Simulation summary

Crystal & Symmetry & Method & Remark & Result & experiment \\
\hline
Ti5Ge3 & P63/mcm, no. 193 & HSE06 & - & volume 15.9 A^3/atom & volume = 16.06 Å³/atom (diffraction) \\
BaB6 & Pm-3m & r²SCAN+rVV10 & - & volume 11.1 A^3/atom & volume = 11.11 Å³/atom (diffraction) \\
Ti2CS & P63/mmc, no. 194 & PBE & - & shear modulus (isotropic average) 133 GPa; isotropic modulus of elasticity E 321 GPa; effective isotropic Poisson ratio 0.203; elastic constant C11 332 GPa; elastic constant C12 96.7 GPa; elastic constant C13 102 GPa & shear modulus = 125 GPa (211 MAX phase), Young's modulus = 290 GPa (211 MAX phase), Poisson's ratio = 0.16 (ultrasonic pulse-echo sound velocities) \\
CaB4O7 & P21/c, no. 14 & B3LYP & - & formation energy -2.85 eV/atom & formation enthalpy = -798.8 kcal/mol (single crystal, 298 K) \\
chalcopyrite CdGeAs2 & - & MS2 & - & longitudinal sound velocity 4.28 km/s; S-wave velocity VS 2.34 km/s; Debye temp. 264 K & longitudinal speed of sound = 3.78 km/s, Debye temperature = 240.9 K (chalcopyrite, calorimetric, extrapolated to 0 K) \\
delta-CsSnI3 & - & RPBE & - & volume 53.5 A^3/atom & volume = 43.59 Å³/atom (300 K, diffraction) \\
A15 V3Ge & - & r²SCAN & - & crystal cohesive energy 4.84 eV/atom & - \\
Na2Ta4O11 & R-3c, no. 167 & r²SCAN+rVV10, corrected for spin-orbit coupling & - & formation energy -3.03 eV/atom & - \\
Fe2(SeO3)3 & P63/m, no. 176 & revPBE+D3 & D3 may have made this false & spin magnetic moment μS on the iron atom 3.66 μ_B & - \\
half-Heusler TiCoSb & - & r²SCAN & - & calculated Eg^dir 1.93 eV & - \\
Ca2MgSi2O7 & P-421m & PBE+D3 & - & shear modulus (isotropic average) 37.5 GPa; isotropic modulus of elasticity E 99.0 GPa; effective isotropic Poisson ratio 0.320; elastic constant C11 149 GPa; elastic constant C12 84.4 GPa; elastic constant C13 51.4 GPa & C11 = 175 GPa (295 K, piezoelectric resonance), C13 = 66 GPa (295 K, piezoelectric resonance) \\
LiNO3 & R-3c, no. 167 & RPBE & - & volume 11.1 A^3/atom & - \\
kagome metal CsTi3Bi5 & - & RPBE & - & elastic constant C33 14.7 GPa; elastic constant C44 4.3 GPa; elastic constant C66 19.0 GPa & - \\
Na2CdGe2S6 & Cc & optB86b-vdW & - & lattice parameter a 7.266 Å; unit cell dimension b 12.680 Å; unit cell dimension c 11.600 Å; lattice parameter β 98.55 ° & - \\
B2 RuAl & - & r²SCAN, at 300 K with vibrations & - & volume 13.4 A^3/atom & volume = 13.39 Å³/atom (diffraction) \\
U3Si & I4/mcm & r²SCAN & - & spin magnetic moment μS on the uranium atom 0.56 μ_B & - \\
zinc-blende CdS & F-43m & rev-vdW-DF2 & - & shear modulus (isotropic average) 16.2 GPa; isotropic modulus of elasticity E 44.3 GPa; effective isotropic Poisson ratio 0.371; elastic constant C11 68.7 GPa; elastic constant C12 51.3 GPa; elastic constant C13 51.3 GPa & CdS (P63mc): Young's modulus = 45 GPa, Poisson's ratio = 0.364 (isotropic average of measured elastic constants); CdS (hexagonal, P63mc): shear modulus = 15 GPa (293 K, polycrystal average from single-crystal data) \\
tetragonal AgInSe2 & - & PBE & - & volume 29.0 A^3/atom & volume = 27.00 Å³/atom (diffraction) \\
Tl2Te & C2/c, no. 15 & PBE0 & - & calculated band-gap energy 1.54 eV & - \\
LaPO4 & P21/c & revPBE+D3 & - & static dielectric constant 13.1 & static permittivity = 11.1 (ceramic, microwave frequency) \\
wurtz-kesterite Li2ZnSnSe4 & - & optB86b-vdW & - & volume 24.9 A^3/atom & volume = 24.45 Å³/atom (296 K, diffraction) \\
triclinic TlSbS2 & - & r²SCAN & - & unit cell dimension b 6.457 Å; unit cell dimension c 11.879 Å; unit cell angle ∠(b, c) 101.21 °; lattice parameter β 97.33 °; interaxial angle gamma 104.07 ° & a = 6.123, b = 6.293, c = 11.838 Å (on the paper's own axes) \\
L12 NbRh3 & - & r²SCAN & - & volume 14.5 A^3/atom & volume = 14.43 Å³/atom (diffraction) \\
Cs3Nb2AsSe11 & Cc, no. 9 & r²SCAN+rVV10 & - & crystal cohesive energy 3.76 eV/atom & - \\